Simulation summary

tetragonal SrHfO$_{3}$ was studied in GLLB-SC, where its calculated min. direct gap equals 7.231 eV. Experimentally, SrHfO3 (Pnma) has a band gap of 6.1 eV (film, spectroscopic ellipsometry).
strontium tungsten selenide (Sr$_{3}$WSe$_{6}$) (C2/m, #12) was studied in r2SCAN, where its strong-absorption onset (α = 10 μm⁻¹) equals 0.641 eV, its reflectance (589 nm) equals 22.26 %, its index of refraction at 589 nm equals 1.687, its extinction coefficient at 589 nm equals 1.208, its index of refraction at 193 nm equals 1.693 and its extinction coefficient at 193 nm equals 1.877.